formula  symmetry  case  observed  theory  remark  result
AsP  R3m  (11-20) surface, 9.1 Å film  -  DFT-PBEsol  -  mean nearest-neighbour (NN) spacing 2.304 Å; height difference between the highest and lowest nuclei in the film 7.105 Å; minimum atomic pair distance r_min 2.238 Å
rhombohedral zirconium nitride chloride  #166  2D sheet, 2 layers  bulk ZrNCl (R-3m): smallest direct gap = 3.4 eV (at an unstated temperature, by optical absorption)  DFT (LDA)  -  calculated E_g (direct) 2.092 eV
hexagonal In2CO(11-20)  #187  7.7 Å film  -  DFT (LDA)  -  E_vac − E_CBM 4.83 eV
trigonal LuAl3N4  #156  substitutional cadmium on the aluminum site (site 3 of 3), 8.33% Cd  -  DFT-HSE06  doubtful  calculated largest spacing between adjacent energy levels near the Fermi level 2.768 eV; total spin moment per cell 1 μB; largest atomic spin magnetic moment 0.235 μB
monoclinic MgCd2Zn3O6  #8  neutral oxygen self-interstitial, 36-atom cell, from the pure elements  -  r2SCAN+rVV10  -  E_form 0.71 eV
WMoN  R3m  (11-20) surface, 7.2 Å film  -  DFT (LDA)  -  N(E) within ~0.2 eV of E_F 0.802 states/eV per atom
orthorhombic AuPTeI  #26  -  -  rVV10  doubtful: it includes the strain energy of another functional's geometry  formation energy -0.04 eV per atom
AuLi3  Fm-3m  Ni substituting for Au, 1 in 8  -  DFT-r2SCAN  doubtful: it includes the strain energy of another functional's geometry  substitutional energy 2.25 eV
CaAg  -  (001)-oriented film, about 14 Å thick, with Zn for the outermost Ag  -  PBEsol+D3(BJ)  -  N(E) within ~0.2 eV of E_F 0.711 states/eV per atom
monoclinic LiAsSe2(110)  #12  5.4 Å film  -  HSE06+D3(BJ)  -  E_vac − E_VBM 5.41 eV
tetragonal Ba2MnFeO6  #123  substitutional fluorine on the oxygen site (next to 2 Mn), 4.17% F  -  DFT-r2SCAN  -  N(E) within ~0.4 eV of E_F 0.133 states/eV per atom; spin polarisation in the vicinity of the Fermi level 70.51 %; total spin moment per cell 28.99 μB; largest atomic spin magnetic moment 3.254 μB
L12 Ag3In  -  -  -  DFT-PBE  doubtful  N(E) within ~0.4 eV of E_F 0.308 states/eV per atom
InSbSe3  -  neutral antisite antimony on the selenium sublattice (next to 3 In and 3 Sb) in a sheet, 35-atom cell, from the pure elements  -  DFT-PBEsol  -  E_form 1.55 eV
monoclinic WMo2S6  #8  2D sheet, 1 layer  -  PBE+D3(BJ)  -  cleavage energy E_cl 0.53 J m-2
HfSnS2Se2  P3m1  neutral Sn vacancy, 24-atom cell, from the pure elements  -  PBE+D3(BJ)  -  E_form 3.07 eV
monoclinic SnGeSi  #12  -  -  DFT-PBEsol  -  formation energy 0.07 eV per atom
cubic Sn3SiC4  #215  -  -  DFT-PBEsol  -  V/N 14.3 A^3/atom
tetragonal PbSbO2Br(100)  #107  5.9 Å film  -  MACE-MPA-0 (machine-learned potential)  -  surface energy σ 0.37 J m-2
tetragonal RuNiSi4(101)  #123  9.6 Å film  -  DFT-r2SCAN  -  N(E) within ~0.2 eV of E_F 0.511 states/eV per atom
cubic La4PN3  #221  -  -  DFT (LDA)  doubtful: it includes the strain energy of another functional's geometry  enthalpy of mixing ΔH_mix from the Fm-3m end members LaN and LaP 245.1 meV atom⁻¹
hcp indium(0001)  -  15.8 Å film  In (I4/mmm): work function = 4.09 eV (polycrystal, photoelectric effect)  DFT (LDA)  -  electron work function 4.13 eV
trigonal Hf2TiS6  #164  neutral sulfur monovacancy (site 2 of 3), 36-atom cell, from the pure elements  -  PBE+D3(BJ)  -  E_form 2.61 eV
trigonal La3TiAl2O9  #164  -  -  DFT-PBEsol  doubtful: it includes the strain energy of another functional's geometry  enthalpy of mixing ΔH_mix from the Pm-3m end members LaAlO3 and LaTiO3 32.62 meV atom⁻¹
trigonal Al2NP(11-20)  #156  8.7 Å film  -  DFT-PBEsol  doubtful: it includes the strain energy of another functional's geometry  surface energy σ 0.42 J m-2